First-principles data

NaBaI3 in P21/c, #14 / DFT-HSE06 / calculated E_g 4.67 eV
ZnSnSbP in Cc, #9 / DD-RSH-CAM with spin-orbit coupling / calculated E_g 0.87 eV
ordered Cd0.2Zn0.8Se in I-4m2, #119 / G0W0 with spin-orbit coupling / calculated E_g 2.32 eV [measured: Cd0.2Zn0.8Se (alloy, zincblende, F-43m): band gap = 2.37 eV (film, 300 K, spectroscopic ellipsometry)]
K2S2 (potassium disulfide) in P-62m, #189 / DFT-HSE06 / calculated E_g 2.57 eV
CuBe2GaS4 in I-42m / DFT-r2SCAN / calculated E_g 2.48 eV
rosiaite-type strontium metaantimonate / DFT-r2SCAN / calculated E_g 3.73 eV [measured: band gap = 5.0 eV (powder, optical)]
AsTe in Fm-3m, #225 / DFT-r2SCAN / calculated E_g 0.00 eV
wurtzite cadmium telluride / GW (G₀W₀@r2SCAN) / calculated E_g 1.86 eV [measured: CdTe (P63mc): band gap = 1.47 eV (film, UV-Vis absorption)]
ordered Sn0.5Ge0.5O2 in P-421m, #113 / r2SCANh / calculated E_g 2.93 eV
NaMgAs in F-43m, #216 / DFT-r2SCAN / calculated E_g 1.57 eV
half-Heusler ZrPdSn, start: r²SCAN / GW (G₀W₀@r2SCAN) / calculated E_g 0.66 eV
CaHfGeO5 in C2/c, #15 / DFT-r2SCAN / calculated E_g 4.52 eV
Ca7Zr(BO3)6 in R-3, #148 / DFT-r2SCAN / calculated E_g 5.02 eV
Y3GeSe2 in Immm, #71 / DFT-r2SCAN / calculated E_g 0.00 eV
NaGaSn2N4 in I-42m, #121 / GW (G₀W₀@HSE06) / calculated E_g 2.01 eV
Y2CoC in Cmcm, #63 / DFT-r2SCAN / calculated E_g 0.00 eV